Calculated properties

Crystal; Symmetry; Functional; Remark; Result; lab value
Li₅Ni₂NbO₈; #3; HSE06; -; "largest atomic moment 1.68 μB; magnetisation 0.00 T; lead of parallel spins over the best other order -1 meV per magnetic atom"; -
Li₃FeN₂ (lithium iron nitride); #72; r2SCAN+rVV10; -; "largest atomic moment 2.95 μB; magnetisation 0.00 T; lead of parallel spins over the best other order -747 meV per magnetic atom"; -
Lu2Mo2Ni15; R-3m; r²SCAN; -; "largest atomic moment 0.46 μB; magnetisation 0.26 T; size of the spin polarisation at Fermi level 56 %; lead of parallel spins over the best other order 16 meV per magnetic atom"; -
Ni₅SbO₈; #71; r2SCAN+U; the magnetic order is undecided; "largest atomic moment 1.68 μB; magnetisation 0.08 T; lead of parallel spins over the best other order -73 meV per magnetic atom"; -
K₂BaFeS₄; #5; r²SCAN; -; "largest atomic moment 3.10 μB; magnetisation 0.00 T; lead of parallel spins over the best other order -2 meV per magnetic atom"; -
Mn₂Pd₄ZnGa; #65; PBE; -; "largest atomic moment 3.84 μB; magnetisation 0.00 T; size of the spin polarisation at Fermi level 0.0 %; lead of parallel spins over the best other order -109 meV per magnetic atom"; -
Mg2MoO4; Cmmm; r2SCAN+U; -; "largest atomic moment 1.09 μB; magnetisation 0.00 T; lead of parallel spins over the best other order -25.6 meV per magnetic atom"; -
Ba₂NiIrO₆; #12; r2SCAN+U; the magnetic order is undecided; "largest atomic moment 1.65 μB; magnetisation 0.00 T; lead of parallel spins over the best other order -15 meV per magnetic atom"; -
MnNb₂O₆ (manganese niobate); #136; r²SCAN; the magnetic order is undecided; "largest atomic moment 4.06 μB; magnetisation 0.00 T; lead of parallel spins over the best other order -0.6 meV per magnetic atom"; -
CuMoCl₅; #12; r2SCAN+rVV10; -; "largest atomic moment 1.46 μB; magnetisation 0.00 T"; -
Ca₂CrRuO₆; #11; r2SCAN+U; -; "largest atomic moment 2.25 μB; magnetisation 0.00 T; lead of parallel spins over the best other order -135 meV per magnetic atom"; -
Li₂CoSiO₄ (lithium cobalt silicate); #82; r2SCAN+U; -; "largest atomic moment 2.49 μB; magnetisation 0.00 T; lead of parallel spins over the best other order -1 meV per magnetic atom"; -
NiHfTa2O8; Cmm2; PBE; -; "largest atomic moment 1.55 μB; magnetisation 0.00 T; lead of parallel spins over the best other order -12 meV per magnetic atom"; -
KGaRuO4; C2; PBE; -; "largest atomic moment 0.91 μB; magnetisation 0.00 T; lead of parallel spins over the best other order -12.9 meV per magnetic atom"; -
KYCo₂O₅; #123; r2SCAN+U; -; "largest atomic moment 2.71 μB; magnetisation 0.00 T; lead of parallel spins over the best other order -365 meV per magnetic atom"; -
NaAgHgCl₅; #9; r2SCAN+rVV10; -; "largest atomic moment 0.22 μB; magnetisation 0.00 T; lead of parallel spins over the best other order -13 meV per magnetic atom"; -
MnGaAl; P4/mmm; r²SCAN; -; "largest atomic moment 2.60 μB; magnetisation 0.00 T; size of the spin polarisation at Fermi level 0.0 %; lead of parallel spins over the best other order -31.1 meV per magnetic atom"; -
MoSI; P21/m; r²SCAN; -; "largest atomic moment 0.85 μB; magnetisation 0.00 T; lead of parallel spins over the best other order -228 meV per magnetic atom"; -
KNiAsO₄; #148; PBE; -; "largest atomic moment 1.55 μB; magnetisation 0.00 T; lead of parallel spins over the best other order -17 meV per magnetic atom"; ordered moment 1.8 μB (for Ni, neutron powder diffraction)
Mn₂CrTcO₆; #1; r2SCAN+U; the magnetic order is undecided; "largest atomic moment 4.03 μB; magnetisation 0.99 T; lead of parallel spins over the best other order -70.3 meV per magnetic atom"; -
VFe₃; #123; r²SCAN; -; "largest atomic moment 2.82 μB; magnetisation 1.35 T; size of the spin polarisation at Fermi level 9 %"; -
LiCa2CoN2; Pmmm; r²SCAN; -; "largest atomic moment 1.37 μB; magnetisation 0.00 T; lead of parallel spins over the best other order -428 meV per magnetic atom"; -
FeRuF6; P321; r2SCAN+rVV10; -; "largest atomic moment 3.95 μB; magnetisation 0.00 T; lead of parallel spins over the best other order -77 meV per magnetic atom"; -
Ti₃NTe; #63; r²SCAN; -; "largest atomic moment 0.08 μB; magnetisation 0.05 T; size of the spin polarisation at Fermi level 15 %; lead of parallel spins over the best other order 0.0 meV per magnetic atom"; -